Computed values

In experiments on Ti (P63/mmc), a = 2.95, c = 4.69 Å (hcp, 293 K, derived from rounded cell volume and c/a). Calculations on alpha-Ti with DFT-r2SCAN yield an a of 2.936 Å and a length of lattice vector c of 4.635 Å. With DFT-PBEsol, we obtain for AlNiRuTi [#99] a lowest zone-centre optic mode frequency (negative when imaginary) of 171.8 cm⁻¹. With DFT-PBEsol, we obtain for Mo2WSi6 [#21] an enthalpy of formation of -0.5 eV per atom. Measurements on AlYO3 (P63/mmc) find a volume of 12.34 Å³/atom (diffraction). With DFT-PBE, we obtain for AlYO3 [#167] a cell volume per atom of 10 Å³/atom. Calculations on a neutral indium monovacancy in 3R-InCuO2 (28-atom supercell) with DFT-PBEsol yield a mean outward relaxation of the nearest neighbours around the defect of 0.255 Å and a maximum change in position of a host atom of 0.258 Å. With vdW-DF-cx, we obtain for SnGe7 [#215] an electronic density of states near the Fermi level (within about 0.4 eV) of 0.053 states/eV per atom. With DFT-PBEsol, we obtain for tellurium-site antimony (next to 1 Ti and 2 V) in a sheet of VTiTe4 (1 out of 24) (remark: doubtful) a total spin magnetic moment of the cell of 7.748 Bohr magnetons. With DFT-PBEsol, we obtain for Ge substituting for Sn (6-fold site) in Co3Sn2S2 [R-3m] (1 in 8) an a of 5.287 Å, a length of lattice vector c of 12.84 Å, a ⟨dNN⟩ (dopant site, 6-fold coordination) of 2.533 Å and a relative change in mean atomic volume of -1.267 %. Calculations on iridium-site ruthenium in Al4CuIr [#97] (1 out of 4) with r²SCAN+rVV10 (remark: doubtful: it includes the strain energy of another functional's geometry) yield a ΔE_sub of 0.8 eV. With DFT-PBEsol, we obtain for Sn3C2Ge(11-20) [#156] (t_film = 7.5 Å) an average nearest-neighbor distance of 2.227 Å, a film thickness (nucleus to nucleus) of 7.131 Å and a separation of the closest pair of atoms of 2.104 Å. Calculations on Al2In2AsSb3 [Amm2] with LDA (VWN) yield a theoretical band-gap energy of 0.0 eV. With rev-vdW-DF2, we obtain for ReW2NbS8 [#25] an a of 3.181 Å, a b-axis lattice constant of 12.39 Å and a length of lattice vector c of 5.512 Å.